{"formula": "Al18Ga18N36:Ba", "xc": "HSE06 with charge correction, and PBE+U band edges corrected to HSE06", "transition level referenced to the VBM [eV]": 1.590}
{"formula": "Si: the Si(001) surface with 1 As, 1 P, 1 Si and 2 H added, structure e21d1c", "xc": "DFT (r2SCAN)", "ΔE vs. initial structure [eV]": -3.48}
{"formula": "TiN electrode on the HfO2/SiO2 bilayer (2.75 nm/0.4 nm) with 1 scandium and 1 titanium atoms at the cap plane, 3 O-plane and 4 contact-plane sites unoccupied, and 1 carbon atom(s) at the second plane", "xc": "DFT-PBEsol", "W_sep [J/m2]": 8.25}
{"formula": "PrYThAl4", "sg": "Imm2, orthorhombic", "case": "hydrogen interstitial (H_i)", "xc": "DFT (r2SCAN)", "remark": "4f moments left out", "H–host binding energy for a single guest atom [eV]": 0.92, "volume change on inserting one H atom [Å3]": -0.6, "difference in total cell magnetic moment (with minus without one interstitial H atom) [μ_B]": -0.86}
{"formula": "BaPdSb", "sg": "P63/mmc, hexagonal", "xc": "DFT (r2SCAN)", "V/N [A^3/atom]": 30.2}
{"formula": "Cu/Cu(100) at 355 K and 0.3 ML/s", "xc": "PBE barriers and bonds in kinetic Monte Carlo", "log₁₀ of the nucleation density in islands/cm²": 12.68, "fraction of the seed layer still exposed at 1 ML [%]": 8.87}
{"formula": "TlPb2Se6", "sg": "I4/mcm, tetragonal", "xc": "r2SCAN+rVV10", "crystallographic density Dx [g/cm^3]": 7.35, "energy above the convex hull of competing phases [meV per atom]": 32, "crystal binding energy relative to isolated atoms [eV per atom]": 3.10, "density of states at the Fermi level [per eV per atom]": 0.52}
{"formula": "LiBe4AlN4", "sg": "P-3m1, trigonal", "xc": "DFT (r2SCAN)", "crystallographic density Dx [g/cm^3]": 2.88, "crystal binding energy relative to isolated atoms [eV per atom]": 5.13}
{"formula": "GaAs with 30% AlAs, doped with 10^19.4 cm⁻³ Zn, grown at 900 °C with anion share 0.6 and 10^−1 bar of hydrogen, annealed at 400 °C", "xc": "VASP (PBEsol with hybrid band edges)", "log10 of the free hole concentration p in cm⁻³": 19.40, "log₁₀(compensating charge density/cm⁻³)": 17.24, "log₁₀ solid solubility (cm⁻³)": 20.02, "dopant supersaturation [eV]": -0.231}
{"formula": "ZnTe doped to 10^20.7 atoms/cm³ with copper and to 10^20.53 atoms/cm³ with indium (grown at 1000 °C, anion share 1)", "xc": "HSE (33% exchange) defect energies with mass action", "log10 of the free hole concentration p in cm⁻³": 20.00, "log₁₀(compensating charge density/cm⁻³)": 20.13, "log₁₀ solid solubility (cm⁻³)": 20.81, "dopant supersaturation [eV]": -0.0578}
{"formula": "stannous iodide (SnI2)", "sg": "R-3m, rhombohedral", "experiment": "SnI2 (C2/m): optical gap 2.57 eV (the direct exciton band, at 13 K, by polarised reflectivity, on a single crystal)", "xc": "hybrid DFT (HSE06)", "calculated energy band gap [eV]": 2.32}
{"formula": "V5Pt", "sg": "P-3m1, trigonal", "case": "(01-12) facet", "xc": "DFT-PBE", "workfunction [eV]": 4.68}
{"formula": "BaMgGe", "sg": "P4/nmm, tetragonal", "experiment": "density 4.56 g/cm³ (anti-PbFCl type, from cell volume, X-ray)", "xc": "DFT-PBE", "crystallographic density Dx [g/cm^3]": 4.45, "energy above the convex hull of competing phases [meV per atom]": -107, "crystal binding energy relative to isolated atoms [eV per atom]": 2.92, "density of states at the Fermi level [per eV per atom]": 0.10}
{"formula": "K2CaF4", "sg": "Pbam, orthorhombic", "xc": "r2SCAN+rVV10", "formation energy [eV per atom]": -3.52}
{"formula": "Hf3Cu3Sn3Sb", "sg": "R3c, rhombohedral", "case": "(21-31) facet", "xc": "DFT (r2SCAN)", "γ_surf [J/m2]": 1.20}
{"formula": "PbSnF8", "sg": "I-4m2", "xc": "r2SCAN+rVV10", "crystallographic density Dx [g/cm^3]": 6.49, "energy above the convex hull of competing phases [meV per atom]": -1, "crystal binding energy relative to isolated atoms [eV per atom]": 3.76}